First-principles data

Formula  Symmetry  System  Method  Remark  Result  lab value
Pb2SnHgTe4  Imm2  -  PBE  doubtful: it includes the strain energy of another functional's geometry  E − E(P4mm ordering) 0.171 meV/atom  -
K2Ni3MnF12  R-3m  -  r2SCAN  -  magnetic moment 0.5 Bohr magnetons per atom  -
SrGeF2I2  R-3m  -  rev-vdW-DF2  -  calculated minimum direct band gap 2.221 eV  -
TaVN2  P3m1  -  LAK  -  D(E) averaged from about 0.2 eV below to about 0.2 eV above EF 0.304 states/eV per atom; average electron speed at the Fermi level 3.055 10⁵ m/s  -
ThNiPb  P-62m  -  PET-OMat-S (machine-learned potential)  -  ΔEf -0.4 eV atom⁻¹  -
HFeO2  Cmcm  -  PBEsol  not the ground state; doubtful: the cell's symmetry or starting geometry may have kept it from a lower structure  b-axis length 11.41 Å; crystal density 4.517 g/cm³; average nearest-neighbor distance ⟨dNN⟩ 1.563 Å  a = 3.08, b = 12.5, c = 3.87 Å (295 K, on the paper's own axes), density = 4.09 g/cm³ (γ, lepidocrocite)
MnCu7Sb4  Amm2  uniaxial strain ε = +2% along [001]  PBE  -  longest Mn bond length in the first coordination shell 2.862 Å; average lateral strain -0.738 %  -
La2ScAlO6  Fm-3m  -  MACE-MPA-0 (machine-learned potential)  -  frequency of the lowest Γ-point optical mode (negative values denote imaginary frequencies) -218.6 cm-1  -
V2CO  R-3m  under 6 GPa pressure  PBEsol  -  unit cell dimension a 2.905 Å; lattice parameter c 14.48 Å; crystal density 6.115 g/cm³; average nearest-neighbor distance ⟨dNN⟩ 2.020 Å; minimum first-shell distance around V 1.969 Å; longest V bond length in the first coordination shell 2.174 Å  -
marcasite FeS2  Pnnm  biaxial ε∥ = +1%, (001) plane  LDA  -  calculated minimum direct band gap 1.151 eV  -
Sr2ZrHfO6  I4/m  -  PBEsol  doubtful: it includes the strain energy of another functional's geometry  energy per atom referenced to the P4/mmm structure -41.69 meV/atom  -
ZrMoN2  P-6m2  +1% biaxial strain in the (0001) plane  PBEsol  -  unit cell dimension a 2.967 Å; lattice parameter c 5.788 Å; crystal density 8.098 g/cm³; average nearest-neighbor distance ⟨dNN⟩ 2.200 Å; minimum first-shell distance around Zr 2.335 Å; longest Zr bond length in the first coordination shell 2.335 Å  -
TaWCo6  P4/mmm  -  WC  -  cell volume per atom 11 Å3/atom  -
TiIrO4  Cmmm  -  MACE-MPA-0 (machine-learned potential)  -  ΔEf -2.0 eV atom⁻¹  -
Zr2HfCN2  I4/mmm  -  MACE-MPA-0 (machine-learned potential)  -  C44 144.8 GPa  -
CdIn2SnSb4  Cm  -  PBEsol  doubtful  D(E) averaged from about 0.2 eV below to about 0.2 eV above EF 0.052 states/eV per atom  -